First-principles data

DFT-PBEsol predicts that UCu2 (space group Cmcm) has a volume of 15.9 Å3/atom. MACE-MPA-0 (machine-learned potential) gives PtAgCuAl (space group Pmmm) a volume of 14.6 Å3/atom. r2SCAN+D3(BJ) predicts that Kr (space group P6_3/mmc) has a volume of 46.3 Å3/atom. DFT-HSE06 predicts that Pd2Ni3In2 (space group C2/m) has a volume of 14.4 Å3/atom. DFT-HSE06 gives RbPbRhF6 (space group F-43m) (at p = 2 GPa) a volume of 14.6 Å3/atom. DFT-PBEsol predicts that Rh3Zn (space group Imm2) has a volume of 13.4 Å3/atom. DFT-r2SCAN predicts that Sr4Te3 (space group R-3m) (uniaxial strain ε = -2.4% along [1-100]) has a volume of 41.0 Å3/atom. DFT-HSE06 gives ordered Ba0.5Ca0.5Se0.5Te0.5 (space group R3m) a volume of 34.3 Å3/atom. DFT-r2SCAN gives IrAuS4 (space group P2/m) a volume of 18.9 Å3/atom. rev-vdW-DF2 gives EuGe2P2 (space group R-3m) a volume of 21.4 Å3/atom. DFT-PBEsol gives BaAgP (space group P6_3/mmc) a volume of 25.0 Å3/atom. In experiments on it, the volume is 25.76 Å³/atom (diffraction). DFT-PBEsol predicts that Ni2In (space group P-3m1) has a volume of 13.3 Å3/atom. When Ni2In (P63/mmc) is measured, the volume is 13.56 Å³/atom (diffraction).